Calculated properties

Compound, Space group, Case, measured, Functional, Remark, Result
Sc2RuSn, P4/mmm, "(110) surface, 4.5 Å film", -, DFT-HSE06, -, density of states within about 0.2 eV of the Fermi level 0.568 states/eV per atom
(100) RhLaMgSi2 surface, #119, d_slab = 10.3 Å, -, DFT (LDA), doubtful: it includes the strain energy of another functional's geometry, surface energy 1.6 J/m2
HfCu4Zn, F-43m, "Ti substituting for Hf, 1 in 4", -, vdW-DF3-opt2, -, density of states within about 0.4 eV of the Fermi level 0.368 states/eV per atom
iridium trifluoride, #167, -, formation enthalpy -1013 kJ/mol for Ir2F6 (0 K), PET-MAD-S 1.6 (machine-learned potential), -, formation energy -1.5 eV/atom
(110) TaSi2C3 surface, #36, d_slab = 14.8 Å, -, optB86b-vdW, -, work function 3.7 eV
Mn3LaGe2, #194, -, -, DFT-r2SCAN, doubtful, elastic constant C44 29.64 GPa; Poisson's ratio (Hill average) 0.311; longitudinal speed of sound in a polycrystal 3.978 km/s; transverse speed of sound in a polycrystal 2.083 km/s; elastic Debye temperature 259.8 K
(100) Rb5H3Cl2 surface, #12, d_slab = 18.7 Å, -, DFT-r2SCAN, -, ionization potential 2.8 eV
(100) scandium nickel borocarbide surface, #139, d_slab = 10.0 Å, -, DFT (LDA), -, work function 4.7 eV
GaNb3C2, #194, "Zr dopant on a Nb site (3-fold site), site fraction 1/24", -, DFT-PBEsol, -, substitution energy -0.4 eV
Rb2SeCl6, #225, "S dopant on a Se site, site fraction 1/4", -, DFT-HSE06, doubtful: it includes the strain energy of another functional's geometry, substitution energy 1.4 eV
Ga7NP2As4, #1, "Sn dopant on an As site (site 4 of 4), site fraction 1/8", -, DFT-HSE06, "doubtful: the cells may differ in a second way, such as a distortion that only some of them made, so their differences needn't come from the stated change", calculated widest gap near the Fermi level 0.520 eV
Hf2N2O, #11, "Se dopant on a N site (4-fold site), site fraction 1/16", -, DFT-HSE06, -, calculated widest gap near the Fermi level 1.963 eV; calculated gap between filled and empty levels 0.000 eV
Rb3OI, #194, "neutral Rb monovacancy, supercell size: 30 atoms", -, DFT-r2SCAN, -, net spin moment of the cell 1 μB; largest spin moment on one atom 0.349 μB
GaPd14Mn, #123, "neutral Pd monovacancy (site 5 of 5), supercell size: 32 atoms", -, DFT-r2SCAN, -, mean outward shift of the defect site's first shell of neighbours -0.049 Å; largest shift of a host atom 0.115 Å
ZnLaPO, #129, -, -, BEEF-vdW, doubtful: it includes the strain energy of another functional's geometry, formation energy -1.9 eV/atom
Zr5Sb3As, #193, -, -, DFT (LDA), -, density of states within about 0.4 eV of the Fermi level 0.571 states/eV per atom
Ta4LaO12, #229, -, -, r²SCAN+D3(BJ)-ATM, -, density of states within about 0.4 eV of the Fermi level 0.377 states/eV per atom
Sr2IrAuIn4, Amm2, "(010) surface, 6.7 Å film", -, DFT-r2SCAN, -, work function 3.3 eV
Ge6TeSe5, #8, -, -, SevenNet-0 (machine-learned potential), -, shear modulus (Hill average) 11.20 GPa; Young's modulus (Hill average) 29.70 GPa; Poisson's ratio (Hill average) 0.326; longitudinal speed of sound in a polycrystal 2.876 km/s; transverse speed of sound in a polycrystal 1.461 km/s; elastic Debye temperature 166.1 K
CSiO4, #4, "Ga dopant on a C site, site fraction 1/4", -, DFT (LDA), doubtful: it includes the strain energy of another functional's geometry, substitution energy -0.3 eV
(11-20) Au3Sr surface, #166, d_slab = 11.7 Å, -, DFT-HSE06, -, work function 3.9 eV
ZrScP2, #123, -, -, DFT-HSE06, -, density of states within about 0.2 eV of the Fermi level 0.283 states/eV per atom; mean Fermi velocity 8.577 10⁵ m/s
yttrium hexaboride, #221, "Se dopant on a B site, site fraction 1/24", -, DFT-PBEsol, -, density of states within about 0.4 eV of the Fermi level 0.147 states/eV per atom
Cu3NiCo4, #166, "neutral Ni monovacancy, supercell size: 32 atoms", -, DFT-r2SCAN, -, mean outward shift of the defect site's first shell of neighbours -0.029 Å; largest shift of a host atom 0.037 Å